DFT results

Task: estimate the r2SCAN+rVV10 result for NbAlCo<sub>2</sub> in I-4m2.
Answer: computed VBM–CBM gap 0.00 eV

Q: What does HSE06 hybrid DFT give for Ba<sub>2</sub>NiB<sub>2</sub>O<sub>6</sub> in C2/m?
A: The computed VBM–CBM gap is 4.83 eV.

Task: estimate the HSE12 result for NiAuIn<sub>4</sub> in P4/mmm.
Answer: computed VBM–CBM gap 0.00 eV

Q: What does HISS+SOC give for a (100) slab of KLiS (thickness ≈ 13 Å, Cs substituted for the outermost K)?
A: The computed VBM–CBM gap is 3.48 eV.

Q: What does HSE06 hybrid DFT give for a (0001) slab of Pt<sub>2</sub>Te in P6<sub>3</sub>/mmc (slab thickness = 17.4 Å)?
A: The computed VBM–CBM gap is 0.00 eV.

Q: What does HSE06+D3 give for a two-dimensional crystal of Sn<sub>3</sub>S<sub>5</sub>Se in P31m (2L)?
A: The computed VBM–CBM gap is 2.22 eV.

Task: estimate the r2SCAN+D3(BJ) result for the (110) surface of Na3BiO4 in P2/c (8.5 Å film) (remark: doubtful: the gap is so narrow that the bands may be crossed or inverted).
Answer: computed VBM–CBM gap 0.04 eV
In the lab, bulk Na3BiO4 (monoclinic, P2/c) shows a band gap of 2.61 eV (powder).

Q: What does r2SCAN+SOC give for D019 Co3Pt in P63/mmc?
A: The computed VBM–CBM gap is 0.00 eV.

Task: estimate the r2SCAN meta-GGA result for Y6BiSb2O6 in Fmmm.
Answer: computed VBM–CBM gap 0.00 eV

Task: estimate the HSE06 hybrid DFT result for Li<sub>4</sub>BaBi<sub>2</sub> in C2/m.
Answer: computed VBM–CBM gap 0.84 eV

Q: What does TASK give for a two-dimensional crystal of Mo<sub>2</sub>S<sub>2</sub>SeTe in C2/m (2L)?
A: The computed VBM–CBM gap is 1.56 eV.

Task: estimate the HSE06 hybrid DFT result for La6PtZn5 in Cmmm.
Answer: computed VBM–CBM gap 0.00 eV

Task: estimate the HSE06 hybrid DFT result for Hf<sub>6</sub>AlInP<sub>2</sub> in Amm2.
Answer: computed VBM–CBM gap 0.00 eV

Task: estimate the HSE12s result for Li<sub>2</sub>PtBr<sub>6</sub> in P-31m.
Answer: computed VBM–CBM gap 2.95 eV

Task: estimate the r2SCAN+D3(BJ) result for Cd4HgS4Se in R3m.
Answer: computed VBM–CBM gap 0.85 eV

Q: What does HSE06 hybrid DFT give for Pt<sub>6</sub>TeSe<sub>5</sub> in R32?
A: The computed VBM–CBM gap is 0.00 eV.

Q: What does r2SCAN meta-GGA give for Ba<sub>9</sub>In<sub>4</sub> in I4/m?
A: The computed VBM–CBM gap is 0.00 eV.

Task: estimate the r2SCAN+SOC result for NpPd3 in P63/mmc.
Answer: computed VBM–CBM gap 0.00 eV

Task: estimate the r2SCAN meta-GGA result for MgLaNS in Pmc2<sub>1</sub>.
Answer: computed VBM–CBM gap 0.37 eV

Q: What does HSE12s give for a sheet of Mo2Se3Te in P2/m (2 layers)?
A: The computed VBM–CBM gap is 1.45 eV.
As measured, Mo2Se3Te (alloy, P63/mmc) has an optical gap of 1.42 eV (1 layer, photoluminescence peak).

Q: What does HSE06 hybrid DFT give for a (100) slab of Mg<sub>2</sub>Pd<sub>5</sub>Al in Pbam (slab thickness = 13.5 Å)?
A: The computed VBM–CBM gap is 0.00 eV.

Task: estimate the HSEsol+SOC result for AuLi<sub>4</sub> in I4/m.
Answer: computed VBM–CBM gap 0.00 eV

Task: estimate the rVV10 result for a (100) slab of RuB<sub>2</sub> (thickness ≈ 10 Å, Ir substituted for the outermost Ru).
Answer: computed VBM–CBM gap 0.00 eV

Task: estimate the HSE06 hybrid DFT result for YRh<sub>3</sub>P in I4mm.
Answer: computed VBM–CBM gap 0.00 eV

Q: What does HSE06 hybrid DFT give for a (100) slab of BaZn<sub>2</sub>AsSb in P4/nmm (slab thickness = 4.8 Å)?
A: The computed VBM–CBM gap is 0.00 eV.

Q: What does PBEsol+DMFT give for the (110) surface of Fe4Ir in I4/m (4.6 Å film)?
A: The computed VBM–CBM gap is 0.00 eV.

Task: estimate the TASK result for MgCd<sub>2</sub>ZnTe<sub>4</sub> in P-42m.
Answer: computed VBM–CBM gap 2.52 eV

Task: estimate the HSE06 hybrid DFT result for a (100) slab of AuCuIn in I4mm (slab thickness = 8.5 Å).
Answer: computed VBM–CBM gap 0.00 eV

Q: What does SOGGA give for the (11-20) surface of Bi2SbTe in R-3m (11.5 Å film)?
A: The computed VBM–CBM gap is 0.00 eV.

Q: What does HISS give for a (10-10) slab of Pt<sub>5</sub>Ni in P-62m (slab thickness = 16.3 Å)?
A: The computed VBM–CBM gap is 0.00 eV.

Q: What does HSE03+SOC give for a two-dimensional crystal of TiSnSe<sub>2</sub>Te<sub>2</sub> in P2/m (1-layer-thick film)?
A: The computed VBM–CBM gap is 0.00 eV.

Task: estimate the r2SCAN meta-GGA result for NaBGeO<sub>4</sub> in I-4.
Answer: computed VBM–CBM gap 5.30 eV